First-principles data

According to MACE-MPA-0 (machine-learned potential), AlGaInAsSb2 (space group Cm) has a longitudinal speed of sound in a polycrystal of 4.090 km/s, a transverse speed of sound in a polycrystal of 2.225 km/s and an elastic Debye temperature of 238.7 K.
According to MACE-MPA-0 (machine-learned potential), ZnCoRuGe (space group F-43m) has a longitudinal speed of sound in a polycrystal of 5.402 km/s, a transverse speed of sound in a polycrystal of 2.632 km/s and an elastic Debye temperature of 374.7 K.
At the EAM (force field) level, Cu (space group Fm-3m) shows a longitudinal speed of sound in a polycrystal of 4.774 km/s, a transverse speed of sound in a polycrystal of 2.332 km/s and an elastic Debye temperature of 342.4 K. Experimentally, it has a longitudinal speed of sound of 4700 m/s, or 4.7 km/s (typical value), a transverse speed of sound of 2270 m/s, or 2.27 km/s (298 K, rolled) and a Debye temperature of 343 K (fcc).
At the GFN1-xTB (tight binding) level, Al2Ga2As3Sb (space group Pmm2) shows a longitudinal speed of sound in a polycrystal of 4.458 km/s, a transverse speed of sound in a polycrystal of 2.254 km/s and an elastic Debye temperature of 261.3 K.
At the DFT (LDA) level, Zn3MnS4 (space group Pm-3m) shows a longitudinal speed of sound in a polycrystal of 5.724 km/s, a transverse speed of sound in a polycrystal of 3.183 km/s and an elastic Debye temperature of 425.9 K.
At the PET-MAD-S 1.6+D3(BJ) (machine-learned potential) level, GaAlB2N4 (space group Amm2) shows a longitudinal speed of sound in a polycrystal of 10.84 km/s, a transverse speed of sound in a polycrystal of 6.430 km/s and an elastic Debye temperature of 1054 K.
According to MACE-MPA-0 (machine-learned potential), In4Al2B2SbAs7 (space group Amm2) has a longitudinal speed of sound in a polycrystal of 4.246 km/s, a transverse speed of sound in a polycrystal of 2.116 km/s and an elastic Debye temperature of 243.3 K.
At the DFT-PBE level, Suzuki-type CdNa6Cl8 shows a longitudinal speed of sound in a polycrystal of 3.869 km/s, a transverse speed of sound in a polycrystal of 2.209 km/s and an elastic Debye temperature of 251.6 K.
At the PET-OMat-S (machine-learned potential) level, Ga6As2PSb3 (space group P31m) shows a longitudinal speed of sound in a polycrystal of 4.269 km/s, a transverse speed of sound in a polycrystal of 2.467 km/s and an elastic Debye temperature of 273.9 K.
At the DFT (LDA) level, B1 lead monosulfide shows a longitudinal speed of sound in a polycrystal of 3.728 km/s, a transverse speed of sound in a polycrystal of 2.071 km/s and an elastic Debye temperature of 234.5 K. In experiments on it, the longitudinal speed of sound is 3460 m/s (NaCl type), the transverse speed of sound is 1910 m/s (NaCl type) and the Debye temperature is 227 K (cubic, single crystal).
At the DFT-PBE level, Zn4Li4AsP3 (space group P-43m) shows a longitudinal speed of sound in a polycrystal of 5.679 km/s, a transverse speed of sound in a polycrystal of 3.518 km/s and an elastic Debye temperature of 455.8 K.
At the PET-OMAD-S (machine-learned potential) level, SnSiGe4N8 (space group Pm) shows a longitudinal speed of sound in a polycrystal of 6.641 km/s, a transverse speed of sound in a polycrystal of 3.674 km/s and an elastic Debye temperature of 524.4 K.
According to PET-MAD-S 1.6+D3(BJ) (machine-learned potential), Ga2AlB3P6 (space group Cm) has a longitudinal speed of sound in a polycrystal of 7.934 km/s, a transverse speed of sound in a polycrystal of 4.833 km/s and an elastic Debye temperature of 636.6 K.
At the DFT (LDA) level, BaSr3Cl8 (space group Pm-3m) shows a longitudinal speed of sound in a polycrystal of 4.307 km/s, a transverse speed of sound in a polycrystal of 2.093 km/s and an elastic Debye temperature of 232.2 K.
According to PET-OMat-S (machine-learned potential), In4Ga3BAl2Sb10 (space group C2) has a longitudinal speed of sound in a polycrystal of 3.829 km/s, a transverse speed of sound in a polycrystal of 2.151 km/s and an elastic Debye temperature of 226.6 K.
According to DFT (LDA), diamond-cubic germanium has a longitudinal speed of sound in a polycrystal of 5.178 km/s, a transverse speed of sound in a polycrystal of 3.182 km/s and an elastic Debye temperature of 374.0 K. When it is measured, the longitudinal speed of sound is 5400 m/s, the transverse speed of sound is 3.207 km/s (cubic, 0 K) and the Debye temperature is 370 K (diamond, 0 K).
According to r2SCAN+D3(BJ), cubic cadmium(II) selenide (space group F-43m) has a longitudinal speed of sound in a polycrystal of 3.638 km/s, a transverse speed of sound in a polycrystal of 1.623 km/s and an elastic Debye temperature of 179.0 K. When CdSe (P63mc) is measured, the longitudinal speed of sound is 3.57 km/s (single crystal, low temperature, resonant Brillouin scattering), the transverse speed of sound is 1.54 km/s (300 K) and the Debye temperature is 180 K.
According to DFT-PBEsol, Y2CaTeSe3 (space group Pm) has a longitudinal speed of sound in a polycrystal of 4.051 km/s, a transverse speed of sound in a polycrystal of 2.395 km/s and an elastic Debye temperature of 257.2 K.
According to DFT-PBE, zinc-blende gallium monophosphide (space group F-43m) has a longitudinal speed of sound in a polycrystal of 5.954 km/s, a transverse speed of sound in a polycrystal of 3.530 km/s and an elastic Debye temperature of 421.9 K. When it is measured, the longitudinal speed of sound is 6.3 km/s, the transverse speed of sound is 3.75 km/s and the Debye temperature is 460 K (zincblende, 300 K).
At the PET-OMat-S (machine-learned potential) level, zinc-blende InAs (space group F-43m) shows a longitudinal speed of sound in a polycrystal of 3.969 km/s, a transverse speed of sound in a polycrystal of 2.212 km/s and an elastic Debye temperature of 236.8 K. When it is measured, the longitudinal speed of sound is 4.35 km/s, the transverse speed of sound is 2.35 km/s and the Debye temperature is 249 K (bulk value).
According to MEAM (force field), B2 cobalt monoaluminide (space group Pm-3m) has a longitudinal speed of sound in a polycrystal of 7.129 km/s, a transverse speed of sound in a polycrystal of 4.259 km/s and an elastic Debye temperature of 618.5 K. In the lab, CoAl (Pm-3m) shows a Debye temperature of 630 K (calorimetric, adiabatic low-temperature calorimetry).
According to DFT-PBEsol, rock-salt calcium monoselenide has a longitudinal speed of sound in a polycrystal of 5.023 km/s, a transverse speed of sound in a polycrystal of 2.983 km/s and an elastic Debye temperature of 334.8 K.
At the DFT-r2SCAN level, Sr4H3F5 (space group P-43m) shows a longitudinal speed of sound in a polycrystal of 5.233 km/s, a transverse speed of sound in a polycrystal of 2.955 km/s and an elastic Debye temperature of 385.6 K.
According to DFT-PBEsol, MgCd3Zn2S6 (space group C2) has a longitudinal speed of sound in a polycrystal of 4.734 km/s, a transverse speed of sound in a polycrystal of 2.254 km/s and an elastic Debye temperature of 267.6 K.